Q: What does DFT (r2SCAN) give for half-Heusler SnCuMg?
A: The c44 is 42.09 GPa, the polycrystalline Poisson's ratio ν (Hill average) is 0.264, the longitudinal sound velocity vl (polycrystalline) is 4.681 km s⁻¹, the shear sound speed (polycrystalline) is 2.650 km s⁻¹ and the elastic Debye temperature θD is 324.8 K.

Task: estimate the revPBE result for ordered InAs0.5Sb0.5 (space group P-4m2, No. 115) (remark: doubtful).
Answer: c44 27.28 GPa, polycrystalline Poisson's ratio ν (Hill average) 0.275, Vickers hardness HV from an empirical formula 3.159 GPa, longitudinal sound velocity vl (polycrystalline) 3.574 km s⁻¹, shear sound speed (polycrystalline) 1.990 km s⁻¹ and elastic Debye temperature θD 204.6 K

Q: What does MACE-MPA-0 (machine-learned potential) give for InAgNi2 (space group P-6m2, No. 187)?
A: The c44 is 30.48 GPa, the polycrystalline Poisson's ratio ν (Hill average) is 0.353, the longitudinal sound velocity vl (polycrystalline) is 4.015 km s⁻¹, the shear sound speed (polycrystalline) is 1.913 km s⁻¹ and the elastic Debye temperature θD is 250.8 K.

Task: estimate the PET-OMat-S (machine-learned potential) result for Y2O3 (space group P-4m2, No. 115).
Answer: c44 44.65 GPa, polycrystalline Poisson's ratio ν (Hill average) 0.277, longitudinal sound velocity vl (polycrystalline) 6.261 km s⁻¹, shear sound speed (polycrystalline) 3.476 km s⁻¹ and elastic Debye temperature θD 458.8 K
As measured, Y2O3 (Ia-3) has a Poisson's ratio of 0.31 (ceramic), a longitudinal speed of sound of 6.88 km/s (at room temperature, by a pulse-echo method, on a polycrystal), a transverse speed of sound of 3.712 km/s (polycrystal, 99.7% dense, ultrasonic) and a Debye temperature of 460 K (approximate).

Q: What does PBE+D3(BJ) give for AlBNAs (space group P-6m2, No. 187) (remark: doubtful)?
A: The c44 is 10.78 GPa and the polycrystalline Poisson's ratio ν (Hill average) is 0.247.

Q: What does MACE-MPA-0 (machine-learned potential) give for SnCu2CaSe4 (space group I-4, No. 82)?
A: The c44 is 12.76 GPa.

Q: What does DFT (PBE) give for omega-Ta?
A: The c44 is -6.52 GPa.

Q: What does DFT (PBEsol) give for fcc Ag?
A: The c44 is 53.80 GPa.
In the lab, Ag (Fm-3m) shows a C44 of 46.1 GPa (fcc, 298 K).

Task: estimate the PET-OMAD-S (machine-learned potential) result for Ge5Sn7 (space group P3m1, No. 156).
Answer: c44 16.65 GPa, polycrystalline Poisson's ratio ν (Hill average) 0.308, Vickers hardness HV from an empirical formula 3.032 GPa, longitudinal sound velocity vl (polycrystalline) 3.599 km s⁻¹, shear sound speed (polycrystalline) 1.896 km s⁻¹ and elastic Debye temperature θD 204.1 K

Q: What does PET-OMAD-S (machine-learned potential) give for HfAg4S4 (space group I-42m, No. 121)?
A: The c44 is 11.53 GPa, the polycrystalline Poisson's ratio ν (Hill average) is 0.360, the longitudinal sound velocity vl (polycrystalline) is 3.555 km s⁻¹, the shear sound speed (polycrystalline) is 1.662 km s⁻¹ and the elastic Debye temperature θD is 198.6 K.

Q: What does PET-MAD-S 1.6 (machine-learned potential) give for wurtzite MgS (space group P63mc, No. 186)?
A: The c44 is 18.00 GPa, the polycrystalline Poisson's ratio ν (Hill average) is 0.347, the longitudinal sound velocity vl (polycrystalline) is 6.385 km s⁻¹, the shear sound speed (polycrystalline) is 3.092 km s⁻¹ and the elastic Debye temperature θD is 365.3 K.

Q: What does SevenNet-l3i5 (machine-learned potential) give for Al6CoRu3 (space group P3m1, No. 156)?
A: The c44 is 44.51 GPa.

Task: estimate the PET-MAD-S 1.6 (machine-learned potential) result for Ge3Sn (space group P-4m2).
Answer: c44 35.58 GPa, polycrystalline Poisson's ratio ν (Hill average) 0.275, Vickers hardness HV from an empirical formula 4.337 GPa, longitudinal sound velocity vl (polycrystalline) 4.149 km s⁻¹, shear sound speed (polycrystalline) 2.312 km s⁻¹ and elastic Debye temperature θD 258.7 K

Q: What does PET-OMAD-S (machine-learned potential) give for SnHgNAs (space group P3m1, No. 156)?
A: The c44 is 17.08 GPa, the polycrystalline Poisson's ratio ν (Hill average) is 0.323, the longitudinal sound velocity vl (polycrystalline) is 3.645 km s⁻¹, the shear sound speed (polycrystalline) is 1.866 km s⁻¹ and the elastic Debye temperature θD is 221.7 K.

Task: estimate the DFT (PBEsol) result for L12-ordered Fe3Pt.
Answer: c44 105.2 GPa, highest spin magnetic moment among all atomic sites 2.522 Bohr magnetons, polycrystalline Poisson's ratio ν (Hill average) 0.348, longitudinal sound velocity vl (polycrystalline) 4.671 km s⁻¹, shear sound speed (polycrystalline) 2.256 km s⁻¹ and elastic Debye temperature θD 326.8 K
When Fe3Pt (Pm-3m) is measured, the ordered moment is 2.7 μB (for Fe).

Task: estimate the PET-MAD-S 1.6 (machine-learned potential) result for Ga2BAsSb2 (space group P3m1).
Answer: c44 37.59 GPa

Q: What does PET-MAD-S 1.6 (machine-learned potential) give for Sn3N4 (space group P31c, No. 159)?
A: The c44 is 44.06 GPa.

Task: estimate the DFT (LDA) result for face-centered cubic Pt.
Answer: c44 86.42 GPa
As measured, it has a C44 of 76.5 GPa (single crystal, 300 K).

Q: What does PET-OMat-S (machine-learned potential) give for NbVC2 (space group P-6m2, No. 187)?
A: The c44 is 72.88 GPa, the polycrystalline Poisson's ratio ν (Hill average) is 0.319, the longitudinal sound velocity vl (polycrystalline) is 8.236 km s⁻¹, the shear sound speed (polycrystalline) is 4.244 km s⁻¹ and the elastic Debye temperature θD is 646.9 K.

Task: estimate the PET-OMat-S (machine-learned potential) result for Al2In5P5Sb2 (space group R3m, No. 160).
Answer: c44 24.83 GPa, polycrystalline Poisson's ratio ν (Hill average) 0.280, Vickers hardness HV from an empirical formula 4.207 GPa, longitudinal sound velocity vl (polycrystalline) 4.527 km s⁻¹, shear sound speed (polycrystalline) 2.502 km s⁻¹ and elastic Debye temperature θD 275.4 K

Q: What does PET-OMAD-S (machine-learned potential) give for Pb2SnCGe2 (space group I-4m2, No. 119)?
A: The c44 is 24.93 GPa, the polycrystalline Poisson's ratio ν (Hill average) is 0.322, the longitudinal sound velocity vl (polycrystalline) is 3.288 km s⁻¹, the shear sound speed (polycrystalline) is 1.684 km s⁻¹ and the elastic Debye temperature θD is 189.9 K.

Q: What does SevenNet-l3i5 (machine-learned potential) give for Zn2VSc (space group P4/mmm, No. 123)?
A: The c44 is 75.01 GPa and the polycrystalline Poisson's ratio ν (Hill average) is 0.374.

Task: estimate the optB88-vdW result for fcc Pm.
Answer: c44 30.58 GPa, polycrystalline Poisson's ratio ν (Hill average) 0.287, longitudinal sound velocity vl (polycrystalline) 3.130 km s⁻¹, shear sound speed (polycrystalline) 1.710 km s⁻¹ and elastic Debye temperature θD 176.8 K

Task: estimate the DFT (PBE) result for Rh (space group Fm-3m).
Answer: c44 187.1 GPa
In experiments on it, the C44 is 184 GPa (single crystal).

Q: What does PET-MAD-S 1.6 (machine-learned potential) give for Cd6S2Se3Te (space group P3m1, No. 156)?
A: The c44 is 13.08 GPa, the polycrystalline Poisson's ratio ν (Hill average) is 0.358, the longitudinal sound velocity vl (polycrystalline) is 3.619 km s⁻¹, the shear sound speed (polycrystalline) is 1.703 km s⁻¹ and the elastic Debye temperature θD is 186.7 K.

Task: estimate the MACE-MPA-0+D3(BJ) (machine-learned potential) result for InS (space group P63/mmc).
Answer: c44 16.58 GPa and polycrystalline Poisson's ratio ν (Hill average) 0.243

Q: What does PET-MAD-S 1.6 (machine-learned potential) give for VSiC2 (space group P3m1, No. 156)?
A: The c44 is 92.31 GPa, the polycrystalline Poisson's ratio ν (Hill average) is 0.271, the longitudinal sound velocity vl (polycrystalline) is 9.676 km s⁻¹, the shear sound speed (polycrystalline) is 5.423 km s⁻¹ and the elastic Debye temperature θD is 810.9 K.

Q: What does DFT (LDA) give for B1 InAs?
A: The c44 is 19.30 GPa.

Q: What does MACE-MPA-0 (machine-learned potential) give for BiNa2SbO6 (space group R3, No. 146)?
A: The c44 is 20.38 GPa, the polycrystalline Poisson's ratio ν (Hill average) is 0.294, the longitudinal sound velocity vl (polycrystalline) is 4.501 km s⁻¹, the shear sound speed (polycrystalline) is 2.430 km s⁻¹ and the elastic Debye temperature θD is 333.8 K.

Task: estimate the PBE+SOC result for B1 NbC.
Answer: c44 167.5 GPa, polycrystalline Poisson's ratio ν (Hill average) 0.226, longitudinal sound velocity vl (polycrystalline) 8.602 km s⁻¹, shear sound speed (polycrystalline) 5.120 km s⁻¹ and elastic Debye temperature θD 752.6 K
Experimentally, it has a C44 of 150 GPa (rock salt, single crystal), a Poisson's ratio of 0.22 (cubic, 293 K) and a Debye temperature of 742 K (from elastic constants, per gram-atom of alloy).

Q: What does PET-OMat-S (machine-learned potential) give for Al2Mo3Ti3C4 (space group P3m1, No. 156)?
A: The c44 is 130.7 GPa, the polycrystalline Poisson's ratio ν (Hill average) is 0.235, the longitudinal sound velocity vl (polycrystalline) is 7.511 km s⁻¹, the shear sound speed (polycrystalline) is 4.418 km s⁻¹ and the elastic Debye temperature θD is 627.9 K.

Task: estimate the SevenNet-l3i5 (machine-learned potential) result for Ca2ZrSnO6 (space group P4/mmm).
Answer: c44 64.13 GPa